Calculated properties

monoclinic Cu$_{3}$Al$_{2}$ in C2/m, no. 12
functional: DFT-PBE
density of electronic states g(E) within roughly 0.2 eV on either side of the Fermi level: 0.206 states/eV per atom

tetragonal Cd$_{2}$LaTaN$_{4}$ in I$\bar{4}$m2, no. 119, under 12 GPa pressure
functional: DFT-PBE
volume per atom: 13.4 Å^3/atom

Sc3In2N5 in Immm
functional: DFT (r2SCAN)
computed bandgap energy: 1.55 eV

β-Li$_{3}$N in P6$_{3}$/mmc, no. 194
functional: DFT-PBEsol
lowest optical phonon frequency at Γ (imaginary shown as negative): 234.2 cm^-1
ε$_{∞}$ (isotropic average): 5.515

monoclinic ordered Sn$_{0.5}$Ge$_{0.25}$Si$_{0.25}$O$_{2}$ in Pm, no. 6, under biaxial strain of -3% in the (001) plane
functional: SevenNet-l3i5 (machine-learned potential)
strain energy per atom: 18.19 meV/atom
avg. in-plane stress (+ = tension): -9.206 GPa

rhombohedral TaV$_{2}$MoSe$_{6}$ in R3, no. 146
functional: DFT-PBE
heat of formation: -0.56 eV atom⁻¹

LiYPCl in R3m
functional: GW (G₀W₀@PBE)
computed bandgap energy: 2.84 eV

WVO4 in Cmmm
functional: RPBE
magnetization M: 0.37 μB/atom

TaNbO5 in Pm, +3% uniaxial strain along [001]
functional: MACE-MPA-0 (machine-learned potential)
volume per atom: 14.4 Å^3/atom

spinel FeCr$_{2}$O$_{4}$, under biaxial strain of +2% in the (001) plane
functional: HSE03
magnetization M: 0.29 μB/atom
measured: unstrained FeCr2O4 (Fd-3m): saturation moment per atom 0.1143 μB (powder)

monoclinic Au$_{3}$Ag$_{4}$In$_{5}$ in Cm, no. 8, under biaxial strain of -2.25% in the (010) plane
functional: optB88-vdW
computed bandgap energy: 0.00 eV

orthorhombic YScInN$_{3}$ in Cmcm, no. 63
functional: DFT-PBE
CBM effective mass: 0.41 m_e

orthorhombic YNbCoAu in Amm2, no. 38, uniaxially strained by -0.75% along [001]
functional: SevenNet-l3i5 (machine-learned potential)
volume per atom: 19.1 Å^3/atom

pyrite-type RuS2 in Pa-3, -3% uniaxial strain along [111]
functional: DFT-PBE
strain energy per atom: 10.66 meV/atom
uniaxial stress σ (positive in tension): -7.402 GPa

Eu2AlGe3 in Pnma
functional: PBE+U
highest spin moment of any atom: 6.730 μB

hcp Hf in P63/mmc
functional: DFT (r2SCAN)
lowest optical phonon frequency at Γ (imaginary shown as negative): 88.58 cm^-1

rhombohedral SrTiO$_{2}$ in R3m, no. 160
functional: MACE-MPA-0 (machine-learned potential)
heat of formation: -2.44 eV atom⁻¹

orthorhombic SnO in Pmn2$_{1}$, no. 31, +5.4% [001]/[100] shear strain
functional: rev-vdW-DF2
strain energy per atom: 3.987 meV/atom
shear stress σ$_{s}$: 1.158 GPa

PtCuAl3 in P3m1, +2% biaxial strain in the (0001) plane, other dimensions held
functional: EAM (force field)
remark: doubtful: it relaxed to a cell whose proportions differ from the given one's by over 8%
strain energy per atom: 7.316 meV/atom
avg. in-plane stress (+ = tension): 3.436 GPa

trigonal CaZn$_{2}$Sb$_{2}$ in P$\bar{3}$m1, no. 164, under 4 GPa pressure
functional: DFT-PBEsol
computed bandgap energy: 0.00 eV
measured: CaZn2Sb2 (P-3m1) at ambient pressure: band gap 0.26 eV (polycrystal, thermal gap from the Seebeck maximum)

SnZrSe$_{2}$Te$_{2}$, 2D form
functional: DFT-PBE
mean nearest-neighbor separation: 2.786 Å
thickness d from the bottommost to the topmost atom: 3.744 Å
length of lattice vector a: 3.846 Å
b lattice parameter: 6.990 Å
⟨d$_{NN}$⟩ (Sn site, 6-fold coordination): 2.848 Å

γ-TiCu, under 6 GPa pressure
functional: DFT-PBEsol
density of electronic states g(E) within roughly 0.2 eV on either side of the Fermi level: 0.592 states/eV per atom
average electron speed at the Fermi level: 3.869 10⁵ m/s

tetragonal Cs$_{2}$AuBiBr$_{6}$ in P4/mmm, no. 123
functional: DFT (r2SCAN)
computed bandgap energy: 0.00 eV

CuTlO2 in P4/mmm, at 12 GPa
functional: PET-MAD-S 1.6 (machine-learned potential)
volume per atom: 11.6 Å^3/atom

monoclinic RuRhAl$_{2}$ in P2/m, no. 10, ordered P2/m structure
functional: DFT (r2SCAN)
density: 8.114 g/cm^3
mean nearest-neighbor separation: 2.555 Å
length of lattice vector a: 5.156 Å
b lattice parameter: 4.214 Å
unit cell dimension c: 7.290 Å
cell angle beta (conventional cell): 90.07 °

4H-Ge, under biaxial strain of +1% in the (0001) plane
functional: DFT-PBEsol
strain perpendicular to the (0001) plane: -0.474 %

33R-SiC in R3m, +3% uniaxial strain along [11-20]
functional: DFT-PBEsol
remark: doubtful: the result may have an error that comes from the set-up or the analysis
CBM effective mass: 0.45 m_e
measured: unstrained SiC (α, P63mc): electron mass 0.6 m_e (averaged effective mass)

CuPt-ordered Ga$_{0.5}$Al$_{0.5}$As, uniaxially strained by -2.25% along [0001]
functional: HSE03
computed E$_{g}$^dir: 1.466 eV

wurtzite GaSb in P6$_{3}$mc, no. 186, uniaxial ε_[11$\bar{2}$0] = +2.4%, ε$_{⊥}$ = 0
functional: PBE+D3
strain energy per atom: 4.684 meV/atom
uniaxial stress σ (positive in tension): 2.053 GPa

tetragonal ordered Zr$_{0.5}$Hf$_{0.5}$C in P4/mmm, no. 123, in the ZrTiC$_{2}$ lattice
functional: PET-OMAD-S (machine-learned potential)
C$_{44}$: 128.7 GPa
ν (Hill average): 0.254
polycrystalline longitudinal sound velocity: 7.216 km/s
transverse sound velocity v$_{t}$ of the polycrystalline aggregate: 4.143 km/s
Debye temperature from elastic constants: 608.5 K

hexagonal ordered TiRuAs$_{0.5}$P$_{0.5}$ in P$\bar{6}$, no. 174
functional: DFT-PBE
remark: doubtful: it includes the strain energy of another functional's geometry
heat of formation: -0.78 eV atom⁻¹

cubic ZrS$_{2}$ in Fm$\bar{3}$m, no. 225
functional: rev-vdW-DF2
volume per atom: 20.2 Å^3/atom